Calculated properties

Task: estimate the HSE06+D3 result for tetragonal scheelite BiVO4 in I41/a.
Answer: static relative permittivity 71.5
In the lab, BiVO4 (monoclinic scheelite) shows a static permittivity of 68 (ceramic, at microwave frequency).

Task: estimate the revPBE result for NdAlO3 in R-3c.
Answer: static relative permittivity 29.8
In the lab, it shows a static permittivity of 22.3 (perovskite, at microwave frequency).

Task: estimate the PBE+D3 result for BaNiF4 in Cmc21.
Answer: static relative permittivity 11.9

Task: estimate the HSE06+D3 result for X2 phase Y2SiO5.
Answer: static relative permittivity 10.7
In experiments on Y2SiO5 (C2/c), the static permittivity is 10.39 (monoclinic, single crystal, along b, 296 K, multi-mode whispering gallery microwave resonator).

Task: estimate the r2SCAN+D3, with HSE06's ε∞ result for orthorhombic perovskite TmFeO3.
Answer: static relative permittivity 27.4

Q: What does r2SCAN+rVV10 give for niningerite (MgS)?
A: The static relative permittivity is 14.0.
In the lab, MgS (Fm-3m) shows a static permittivity of 11 (rock salt).

Q: What does B3LYP give for Ba3NiTa2O9 in P-3m1?
A: The static relative permittivity is 31.1.
Measurements on Ba3NiTa2O9 (P-3m1) find a static permittivity of 23 (perovskite, ceramic, microwave, about 7 GHz).

Q: What does B3LYP give for scheelite-type SrMoO4 in I41/a?
A: The static relative permittivity is 9.5.
As measured, it has a static permittivity of 9.49 (ceramic, microwave frequency).

Task: estimate the PBEsol+U result for perovskite TbMnO3 (remark: on the crystal relaxed again in that, with a U of 3.9 eV on Mn).
Answer: static relative permittivity 18.5
When it is measured, the static permittivity is 15.91 (single crystal, along a, 5 K, infrared reflectivity).

Task: estimate the revPBE+D3 result for CaNb2O6 in Pbcn.
Answer: static relative permittivity 20.5
When it is measured, the static permittivity is 22.8 (298 K, component 11, at 5-500 kHz).

Task: estimate the RPBE result for åkermanite (Ca2MgSi2O7).
Answer: static relative permittivity 13.6
Measurements on it find a static permittivity of 11.83 (in the basal plane, two-terminal capacitance at 1 MHz).

Task: estimate the B3LYP result for wulfenite (PbMoO4) in I41/a.
Answer: static relative permittivity 49.4
Measurements on it find a static permittivity of 40 (wulfenite, along c, mineral, radio to microwave frequency).